First-principles data

DFT-r2SCAN run on AsCl₂Fe₄P (P4mm), in the ferromagnetic phase (remark: doubtful: it includes the strain energy of another functional's geometry) finished: formation energy from the elements = -0.13 eV per atom
DFT-PBEsol run on BaCd₂Sb₂ (Cmc2₁) finished: formation energy from the elements = -0.45 eV per atom
DFT-PBEsol run on O₆Pd₃Te (R3) (remark: doubtful) finished: formation energy from the elements = -0.43 eV per atom
PET-OMat-S (machine-learned potential) run on FeTi (Pm-3m) finished: formation energy from the elements = -0.42 eV per atom [expt.: formation enthalpy -45 kJ/mol (at 298 K, by solution calorimetry)]